{"formula": "Co2PtPd", "sg": "No. 139", "xc": "DFT (PBE)", "cell volume per atom [Å³/atom]": 13}
{"formula": "SrZn2As2", "sg": "No. 164", "xc": "MACE-MPA-0 (machine-learned potential)", "cell volume per atom [Å³/atom]": 23}
{"formula": "W3MoO12", "sg": "No. 25", "case": "-1.5% biaxial strain in the (001) plane", "xc": "DFT (PBEsol)", "cell volume per atom [Å³/atom]": 14}
{"formula": "cubic BaSnO3", "sg": "No. 221", "case": "+1% uniaxial strain along [111]", "xc": "rigid-ion Morse (force field)", "cell volume per atom [Å³/atom]": 14, "experiment": "unstrained BaSnO3 (Pm-3m): volume = 13.87 Å³/atom (diffraction)"}
{"formula": "AgGaSSe", "sg": "No. 6", "case": "-0.75% biaxial strain in the (010) plane", "xc": "PBE+D3(BJ)", "cell volume per atom [Å³/atom]": 19}
{"formula": "TiTaNb2Co4", "sg": "No. 38", "xc": "PET-MAD-S 1.6 (machine-learned potential)", "cell volume per atom [Å³/atom]": 14}
{"formula": "HfSnO4", "sg": "No. 115", "xc": "PET-OMat-S (machine-learned potential)", "cell volume per atom [Å³/atom]": 12}
{"formula": "Pb2P2S7", "sg": "C2", "case": "+0.5% uniaxial strain along [001]", "xc": "PET-OMat-S (machine-learned potential)", "remark": "doubtful: it relaxed to a cell whose proportions differ from the given one's by over 8%", "cell volume per atom [Å³/atom]": 28}